compound & symmetry & expt. & functional & remark & result \\
\hline
Mg2CdSeS2 & No. 36 & - & HSE06 & - & theoretical minimum vertical gap between the valence and conduction bands 3.44 eV \\
ZnAl2GeN4 & Pmn21 & - & HSE06 & - & theoretical minimum vertical gap between the valence and conduction bands 4.44 eV; theoretical energy gap including spin-orbit interaction 4.44 eV; ρ 4.74 g/cm³; energy relative to the most stable decomposition products -2 meV atom⁻¹ \\
Ti4Sb2O11 & No. 15 & - & HSE06 & - & theoretical minimum vertical gap between the valence and conduction bands 3.52 eV \\
AcGaO3 & No. 221 & - & HSE06 & - & theoretical minimum vertical gap between the valence and conduction bands 5.13 eV; theoretical energy gap including spin-orbit interaction 4.97 eV; ρ 9.40 g/cm³; energy relative to the most stable decomposition products -5 meV atom⁻¹ \\
Cu2HgSnSeS3 & Cm & - & HSE06 & - & theoretical minimum vertical gap between the valence and conduction bands 0.62 eV; theoretical energy gap including spin-orbit interaction 0.61 eV \\
Zn2GeSiSb4 & I-4 & - & HSE06 & - & theoretical minimum vertical gap between the valence and conduction bands 0.87 eV; theoretical energy gap including spin-orbit interaction 0.51 eV \\
Zn2SnO4 & No. 148 & - & HSE06 & - & theoretical minimum vertical gap between the valence and conduction bands 2.86 eV; theoretical energy gap including spin-orbit interaction 2.86 eV \\
CsHg(NO3)Cl2 & No. 194 & band gap = 3.1 eV & HSE06 & - & theoretical minimum vertical gap between the valence and conduction bands 5.01 eV \\
Ba2GeTe2S2 & No. 11 & - & HSE06 & - & theoretical minimum vertical gap between the valence and conduction bands 1.78 eV \\
Mg2Nb2VO8 & C2/c & - & HSE06 & - & theoretical minimum vertical gap between the valence and conduction bands 1.85 eV \\
Zn2Ta2O7 & No. 12 & - & r²SCANh & - & theoretical minimum vertical gap between the valence and conduction bands 5.06 eV; theoretical energy gap including spin-orbit interaction 4.86 eV; ρ 6.83 g/cm³; energy relative to the most stable decomposition products 104 meV atom⁻¹ \\
NaAsF6 & Fm-3m & - & HSE06 & - & theoretical minimum vertical gap between the valence and conduction bands 8.10 eV \\
Ag4AlF7 & No. 12 & - & HSE06 & - & theoretical minimum vertical gap between the valence and conduction bands 2.37 eV; theoretical energy gap including spin-orbit interaction 2.27 eV \\
HfZr3O8 & No. 1 & - & HSE06 & - & theoretical minimum vertical gap between the valence and conduction bands 5.34 eV; theoretical energy gap including spin-orbit interaction 5.28 eV \\
Al2SnO5 & No. 63 & - & r²SCAN0 & - & theoretical minimum vertical gap between the valence and conduction bands 6.64 eV; theoretical energy gap including spin-orbit interaction 6.52 eV; ρ 4.90 g/cm³; energy relative to the most stable decomposition products 106 meV atom⁻¹ \\
Rb3InSb2 & No. 72 & - & r²SCAN+rVV10 & - & theoretical minimum vertical gap between the valence and conduction bands 0.94 eV \\
Sm2Se2S & No. 62 & - & HSE06 & 4f levels left out & theoretical minimum vertical gap between the valence and conduction bands 1.07 eV; theoretical energy gap including spin-orbit interaction 1.02 eV \\
Ca2PF & No. 166 & - & HSE06 & - & theoretical minimum vertical gap between the valence and conduction bands 1.96 eV \\
AgAlTe2 & No. 122 & band gap = 2.27 eV (chalcopyrite, 300 K), band gap = 2.3 eV & HSE06 & - & theoretical minimum vertical gap between the valence and conduction bands 2.12 eV; theoretical energy gap including spin-orbit interaction 1.91 eV \\
CdIn2SnAs4 & No. 121 & - & HSEsol & - & theoretical minimum vertical gap between the valence and conduction bands 0.32 eV; theoretical energy gap including spin-orbit interaction 0.22 eV; ρ 5.72 g/cm³; energy relative to the most stable decomposition products 1 meV atom⁻¹ \\
YAl3N4 & No. 8 & - & HSE06 & - & theoretical minimum vertical gap between the valence and conduction bands 4.30 eV; theoretical energy gap including spin-orbit interaction 3.72 eV \\
BiAs3Te6 & No. 160 & - & HSE06+D3 & - & theoretical minimum vertical gap between the valence and conduction bands 0.41 eV; ρ 7.25 g/cm³; energy relative to the most stable decomposition products 24 meV atom⁻¹ \\
Cd2ZnS3 & No. 44 & - & HSE06 & - & theoretical minimum vertical gap between the valence and conduction bands 2.37 eV \\
Dion–Jacobson RbSr2Nb3O10 & - & - & HSE06 & - & theoretical minimum vertical gap between the valence and conduction bands 3.35 eV; theoretical energy gap including spin-orbit interaction 2.91 eV \\
AgIrS2 & No. 166 & - & HSE06 & - & theoretical minimum vertical gap between the valence and conduction bands 2.14 eV; theoretical energy gap including spin-orbit interaction 1.85 eV \\
AlNbO3 & R-3 & - & HSE06 & - & theoretical minimum vertical gap between the valence and conduction bands 0.82 eV \\
Al2AsP & No. 115 & - & HSE06 & - & theoretical minimum vertical gap between the valence and conduction bands 2.12 eV; theoretical energy gap including spin-orbit interaction 1.83 eV; ρ 3.06 g/cm³; energy relative to the most stable decomposition products 8 meV atom⁻¹ \\
K2PdF5 & No. 123 & - & HSE06 & - & theoretical minimum vertical gap between the valence and conduction bands 3.02 eV \\
Ca4SnS5 & I4/mmm & - & HSE06 & - & theoretical minimum vertical gap between the valence and conduction bands 0.71 eV \\
Bi2Sn2S5 & No. 164 & - & HSE06 & - & theoretical minimum vertical gap between the valence and conduction bands 0.72 eV \\
cubic La2O3 & Ia-3 & La2O3 (C-form, Ia-3): optical gap = 5.6 eV (film, onset of strong absorption, UV absorption edge) & HSE06 & - & theoretical minimum vertical gap between the valence and conduction bands 5.10 eV \\
AgPN2 & No. 122 & - & HSE06 & - & theoretical minimum vertical gap between the valence and conduction bands 4.17 eV; theoretical energy gap including spin-orbit interaction 3.31 eV; ρ 6.30 g/cm³; energy relative to the most stable decomposition products 144 meV atom⁻¹ \\